* KNaTl2Si2 (P4mm): LAK (remark: doubtful: it includes the strain energy of another functional's geometry) formation energy per atom 0.33 eV/atom
* TlGaSSe (C2/m), +1.5% uniaxial strain parallel to [100]: r2SCAN+rVV10 (remark: without LO-TO splitting) highest-frequency Γ mode without LO–TO splitting 305 cm-1
* Ti3MoC3N (R3m): PBEsol C33 533.8 GPa, C44 222.2 GPa, νH 0.221, speed of sound (longitudinal, polycrystalline) 9.648 km s⁻¹, speed of sound (shear waves, polycrystal) 5.771 km s⁻¹, θD from elastic constants 889.0 K
* Li2InGaSe4 (I-42m): HSE06 theoretical lowest direct band-gap energy E_dir 2.252 eV, hole effective mass (harmonic mean over directions) 0.487 mₑ
* PbC2O4 (C2/c): M11 theoretical band gap Eg 9.68 eV
* FrK3Br4 (Cmmm): PBEsol formation energy per atom -1.82 eV/atom
* Sn3Se4Te2 (P-3m1), +1.6% uniaxial strain parallel to [11-20]: r2SCAN+D3(BJ) (remark: without LO-TO splitting) highest-frequency Γ mode without LO–TO splitting 241 cm-1
* TiSe2 (Fd-3m): r²SCAN speed of sound (longitudinal, polycrystalline) 4.056 km s⁻¹, speed of sound (shear waves, polycrystal) 2.325 km s⁻¹, θD from elastic constants 272.1 K; vs expt.: TiSe2 (hexagonal layered, charge density wave state, P-3m1): Debye temperature 209 K (ceramic, calorimetric, low-temperature heat capacity fit)
* BaLaCuS2Se (Cmcm): PBEsol hole effective mass (harmonic mean over directions) 0.646 mₑ
* Au3Cu (Pm-3m), +2.4% shear strain between [110] and [001]: EAM (force field) E(ε) − E(0) 1.379 meV/atom, shear component of the stress tensor 1.199 GPa
* NbRu2Cu (P4/mmm): PBEsol lowest zone-center optical phonon frequency (negative if imaginary) 158.6 cm-1
* Cd4Zn2S3Se3 (P3m1): MGGAC hole effective mass (harmonic mean over directions) 0.551 mₑ
* RbBa2TaO5 (Immm): r²SCAN (remark: doubtful) electron band mass 1.30 mₑ
* Au2Al2Se3Te (C2): r²SCAN average electronic part of the relative permittivity 8.074, long-wavelength refractive index n∞ averaged over polarisation directions 2.841
* Sn5Si3 (Pm): MACE-MPA-0 (machine-learned potential) formation energy per atom 0.13 eV/atom
* NaAuICl (R3m): PBEsol lowest zone-center optical phonon frequency (negative if imaginary) 49.28 cm-1, average electronic part of the relative permittivity 3.278, long-wavelength refractive index n∞ averaged over polarisation directions 1.810, optical anisotropy Δn (ne − no) 0.380
* ZnSc2SeS3 (Cm): HSE06 theoretical lowest direct band-gap energy E_dir 3.225 eV
* Zn5SSe4 (I-4m2): HSE03 theoretical lowest direct band-gap energy E_dir 2.359 eV; vs expt.: ZnS0.2Se0.8 (P63mc): band gap 2.84 eV (nanostructure, UV-vis absorption edge)
* Li3BiTe4 (Cmmm): LDA (remark: doubtful: it includes the strain energy of another functional's geometry) formation energy per atom -0.54 eV/atom
* GaAl3B2As6 (P3m1): r²SCAN formation energy per atom -0.24 eV/atom
* KHI2 (I4/mcm), +3% biaxial strain in the (001) plane, other dimensions held: PBEsol E(ε) − E(0) 5.746 meV/atom, ⟨σ∥⟩ (tension positive) 0.841 GPa
* Ga5PAs2Sb2 (R3m): r2SCAN+D4 atomic volume 24.3 A^3/atom
* Y3GaN (Pm-3m): r²SCAN D(E) averaged from about 0.2 eV below to about 0.2 eV above EF 0.367 states/eV per atom, directionally averaged bare plasma frequency 3.234 eV, direction-averaged resistivity scaling figure of merit (ρ0λ) 22.63 10⁻¹⁶ Ω m²
* GeO2 (I-4m2): PBEsol (remark: without LO-TO splitting) highest-frequency Γ mode without LO–TO splitting 913 cm-1; vs expt.: GeO2 (rutile, P42/mnm): highest zone-centre phonon 870 cm⁻¹ (single crystal, B2g, Raman)
* CdCN2 (R-3m), +3.6% [11-20]/[1-100] shear strain: PBEsol (remark: without LO-TO splitting) highest-frequency Γ mode without LO–TO splitting 2044 cm-1
* EuAgSn3 (I4mm): PBEsol+U theoretical band gap Eg 0.00 eV
* Ni6GeSi2 (P-62m): r²SCAN atomic volume 11.0 A^3/atom
* CaSO4 (Cmcm): PBEsol Voigt–Reuss–Hill shear modulus 26.50 GPa, VRH Young's modulus 66.86 GPa, νH 0.262, speed of sound (longitudinal, polycrystalline) 5.486 km s⁻¹, speed of sound (shear waves, polycrystal) 3.117 km s⁻¹; vs expt.: shear modulus 29.3 GPa (anhydrite, 298 K, Voigt-Reuss-Hill average), Young's modulus 79 GPa (anhydrite), Poisson's ratio 0.28 (anhydrite), longitudinal speed of sound 5.64 km/s (anhydrite, isotropic polycrystal average), transverse speed of sound 3.4 km/s (anhydrite)
* ScAlN2 (R-3m), at 7.5 GPa: GAM atomic volume 9.7 A^3/atom
* Li2AgSbS4 (I-42m): PBEsol bulk modulus B0 39 GPa
* Ti8Mo2NiPt (I4/mmm), -0.75% biaxial strain in the (100) plane: PET-OMAD-S (machine-learned potential) E(ε) − E(0) 1.033 meV/atom, ⟨σ∥⟩ (tension positive) -1.458 GPa
* InGa3AlAs5 (R3m): PBEsol Voigt–Reuss–Hill shear modulus 37.27 GPa, VRH Young's modulus 94.03 GPa, C11 120.9 GPa, C12 40.94 GPa, C13 33.74 GPa, C33 133.3 GPa